{"compound": "BaLaZnNbO6", "space_group": "P1, #1", "method": "DFT-r2SCAN", "remark": "doubtful", "harmonic mean of the directional hole effective masses [m0]": 0.929}
{"compound": "Zr3Pt3Ge2C", "space_group": "I-4m2, #119", "method": "DFT (LDA)", "harmonic mean of the directional hole effective masses [m0]": 0.323}
{"compound": "yttrium indium gallium nitride (YInGa2N4)", "space_group": "I-4, #82", "method": "HLE17", "harmonic mean of the directional hole effective masses [m0]": 1.465}
{"compound": "CaLaAsS", "space_group": "R3m, #160", "method": "r2SCAN+D3(BJ)", "harmonic mean of the directional hole effective masses [m0]": 0.614}
{"compound": "Rb4Au2HCl", "space_group": "P2/m, #10", "method": "DFT-r2SCAN", "remark": "doubtful", "harmonic mean of the directional hole effective masses [m0]": 1.299}
{"compound": "Al5As2Sb3", "space_group": "Imm2", "method": "DFT-r2SCAN", "harmonic mean of the directional hole effective masses [m0]": 0.303}
{"compound": "In2SbAsS6", "space_group": "Pmn2_1, #31", "method": "DFT-PBEsol", "harmonic mean of the directional hole effective masses [m0]": 0.895, "Hill-averaged shear modulus GH [GPa]": 13.14, "E_Hill [GPa]": 33.71, "ν_VRH": 0.283, "longitudinal wave velocity of the polycrystalline aggregate [km/s]": 3.127}
{"compound": "Ca2MgPAs", "space_group": "Cmc21", "method": "DFT-PBEsol", "harmonic mean of the directional hole effective masses [m0]": 1.674, "Hill-averaged shear modulus GH [GPa]": 31.92, "E_Hill [GPa]": 78.91, "ν_VRH": 0.236, "longitudinal wave velocity of the polycrystalline aggregate [km/s]": 5.619}
{"compound": "copper(I) dicyanamide (CuC2N3)", "space_group": "Cmcm, #63", "method": "rev-vdW-DF2", "remark": "doubtful", "harmonic mean of the directional hole effective masses [m0]": 1.082}
{"compound": "Be3CdZn2Se6", "space_group": "P3m1", "method": "OFR2", "harmonic mean of the directional hole effective masses [m0]": 0.493}
{"compound": "LiAg3Ge2O6", "space_group": "P2_1, #4", "method": "DFT-PBEsol", "remark": "doubtful: the gap is so narrow that the bands may be inverted", "harmonic mean of the directional hole effective masses [m0]": 2.176}
{"compound": "rubidium lead sulfide (Rb2Pb2S3)", "space_group": "C2/m, #12", "method": "DFT-r2SCAN", "remark": "doubtful", "harmonic mean of the directional hole effective masses [m0]": 0.545}
{"compound": "ordered In0.2Ga0.8Sb", "space_group": "Imm2, #44", "method": "DFT-r2SCAN", "remark": "doubtful: the gap is so narrow that the bands may be inverted", "harmonic mean of the directional hole effective masses [m0]": 0.046}
{"compound": "calcium bismuth oxide (CaBi2O4)", "space_group": "R-3m, #166", "method": "r2SCAN+rVV10", "harmonic mean of the directional hole effective masses [m0]": 2.410}
{"compound": "NbS2IBr", "space_group": "P-1", "method": "r2SCAN+D3(BJ)", "remark": "doubtful", "harmonic mean of the directional hole effective masses [m0]": 1.822}
{"compound": "ZnP2", "space_group": "Pna21", "method": "DFT-r2SCAN", "harmonic mean of the directional hole effective masses [m0]": 0.412, "observed": "ZnP2 (P21/c): hole mass 4.27 m_e (along a, exciton reflectivity and transmission spectra)"}
{"compound": "Ba2AgSbO6", "space_group": "I4/m", "method": "r2SCAN+rVV10", "remark": "doubtful", "harmonic mean of the directional hole effective masses [m0]": 2.012}
{"compound": "Cs2ThBr2I4", "space_group": "C2/m, #12", "method": "DFT-r2SCAN", "remark": "doubtful", "harmonic mean of the directional hole effective masses [m0]": 1.648}
{"compound": "TlLaTe2", "space_group": "R3m", "method": "WC", "harmonic mean of the directional hole effective masses [m0]": 0.282}
{"compound": "zinc molybdenum oxide (ZnMoO4)", "space_group": "I4_1/a, #88", "method": "DFT-r2SCAN", "harmonic mean of the directional hole effective masses [m0]": 3.014}
{"compound": "In2AlP2N", "space_group": "Cm, #8", "method": "DFT-r2SCAN", "remark": "doubtful", "harmonic mean of the directional hole effective masses [m0]": 0.535}
{"compound": "CaTeF6", "space_group": "C2/m, #12", "method": "DFT-PBEsol", "remark": "doubtful", "harmonic mean of the directional hole effective masses [m0]": 1.338}
{"compound": "K2PtF4Cl2", "space_group": "I4/mmm, #139", "method": "r2SCAN-L", "remark": "doubtful", "harmonic mean of the directional hole effective masses [m0]": 2.224}
{"compound": "magnesium zinc telluride (Mg5ZnTe6)", "space_group": "P31m, #157", "method": "DFT-PBEsol", "harmonic mean of the directional hole effective masses [m0]": 0.395, "Hill-averaged shear modulus GH [GPa]": 12.43, "E_Hill [GPa]": 33.67, "highest phonon frequency at q = 0 for the cell used in the calculation [cm⁻¹]": 258.9, "mixing energy relative to ZnTe and MgTe in the P63mc structure [meV atom⁻¹]": 7.151, "ν_VRH": 0.354}